Computed values

NaAgCO3 in P63/mmc was studied in PBEsol+D3, where its atomic volume equals 11.9 Å^3/atom.

Within MACE-MPA-0 (machine-learned potential), HgPb3SeTe3 in #38 is found to have an atomic volume of 34.9 Å^3/atom.

La2IrAgSb2 in R3m was studied in MACE-MPA-0 (machine-learned potential), where its atomic volume equals 27.9 Å^3/atom.

ZrGe2SiO8 in P2/m was studied in SevenNet-l3i5 (machine-learned potential), where its atomic volume equals 10.1 Å^3/atom.

Ti2CrN3 in Immm was studied in PBEsol, where its atomic volume equals 9.0 Å^3/atom.

Measurements on In2CdS4 (Fd-3m) find a volume of 22.48 Å³/atom (diffraction). Within PBEsol, In2CdS4 in #82 is found to have an atomic volume of 25.2 Å^3/atom.

Within MACE-MPA-0 (machine-learned potential), Ga2Al2ZnCdO8 in #12 is found to have an atomic volume of 10.8 Å^3/atom.

When CaCd2P2 (P-3m1) is measured, the volume is 22.28 Å³/atom (diffraction). Within r2SCAN, CaCd2P2 in P-3m1 is found to have an atomic volume of 22.5 Å^3/atom.